{"formula": "Pd1 Ru3", "sg": "Pm3̄m, cubic", "xc": "DFT (r2SCAN)", "volume [A^3/atom]": 13.8}
{"formula": "barium monoferrite", "sg": "I4₁/a, tetragonal", "xc": "DFT (r2SCAN)", "volume [A^3/atom]": 13.6, "experiment": "BaFe2O4 (Cmc21): volume = 15.40 Å³/atom (diffraction)"}